formula & symmetry & case & measured & theory & atomic volume [A^3/atom] \\
\hline
tetragonal yttrium oxide fluoride & P4/nmm, #129 & - & YOF (R-3m): volume 13.10 Å³/atom (diffraction) & DFT (LDA) & 12.7 \\
MoFe$_{2}$Ni & P4/mmm, #123 & at p = 2.5 GPa & - & DFT-PBEsol & 11.3 \\
Ga$_{2}$Ge$_{2}$O$_{7}$ & C2/m, #12 & - & - & DFT-PBEsol & 11.4 \\
InAl$_{3}$Ga$_{2}$N$_{6}$ & Cm, #8 & - & - & PET-OMAD-S+D3(BJ) (machine-learned potential) & 11.3 \\
Nb$_{2}$WMoC$_{4}$ & Cm, #8 & - & - & hybrid DFT (HSE06) & 10.8 \\
Ag$_{3}$Au$_{3}$O$_{4}$ & R$\bar{3}$m, #166 & - & - & DFT (r2SCAN) & 16.6 \\
LaYSe$_{3}$ & Fdd2, #43 & - & - & hybrid DFT (HSE06) & 32.1 \\
diantimony trisulfide & Pmn2$_{1}$, #31 & - & Sb2S3 (Pnma): volume 24.36 Å³/atom (diffraction) & optB88-vdW & 30.0 \\
MgCdZn2O4 & R3m & - & - & SevenNet-l3i5 (machine-learned potential) & 13.4 \\
Ta$_{2}$WRu$_{3}$ & Amm2, #38 & - & - & DFT-PBEsol & 15.3 \\
In$_{2}$GaTeSe$_{2}$ & P3m1, #156 & -0.8% [11$\bar{2}$0] uniaxial strain & - & rVV10 & 30.8 \\
Mg2ZnO3 & Cc & -1.2% biaxial strain in the (001) plane & - & PET-OMat-S (machine-learned potential) & 12.1 \\
InGa3Al2Sb6 & Cm & - & - & r2SCAN+SOC & 30.1 \\
NbGa & Cmcm, #63 & biaxially strained by -1% in the (010) plane & - & DFT-PBEsol & 16.0 \\
Mg$_{2}$CdS$_{3}$ & Cc, #9 & - & - & DFT (r2SCAN) & 23.5 \\
TaWMo$_{2}$N$_{4}$ & P$\bar{3}$m1, #164 & at p = 12 GPa & - & DFT (r2SCAN) & 9.9 \\
Na$_{2}$YBiO$_{4}$ & P2/m, #10 & - & - & OFR2 & 14.2 \\
AlB2-type ScZn$_{2}$ & - & - & - & hybrid DFT (HSE06) & 17.6 \\
Mg$_{2}$Zn$_{2}$S$_{3}$Te & Amm2, #38 & - & - & MACE-MPA-0 (machine-learned potential) & 24.1 \\
La$_{3}$AsP & C2/m, #12 & - & - & r2SCAN+D3(BJ)-ATM & 32.7 \\
NbMo$_{2}$Se$_{2}$Te$_{4}$ & P$\bar{6}$m2, #187 & - & - & rVV10 & 25.9 \\
Mg$_{2}$SeTe & P4/mmm, #123 & - & - & DFT (LDA) & 22.5 \\
IrWO$_{4}$ & I4$_{1}$md, #109 & - & - & DFT-PBEsol & 11.0 \\
Al$_{2}$TeSe & R3m, #160 & - & - & DFT (LDA) & 26.7 \\